Simulation summary

crystal  symmetry  case  functional  mean atomic volume [Å³/atom]  measured
LaPd₂Ge₂  I4/mmm  -  PET-OMat-S (machine-learned potential)  20  -
rhombohedral BiAlO₃  -  -  SevenNet-0 (machine-learned potential)  11  -
MoWSi₂C₄  P3m1  periodic 2/2 multilayer  MACE-MPA-0 (machine-learned potential)  12  -
low-cristobalite AlPO₄  -  -  PBE  14  AlPO4 (P3121): volume 12.86 Å³/atom (diffraction)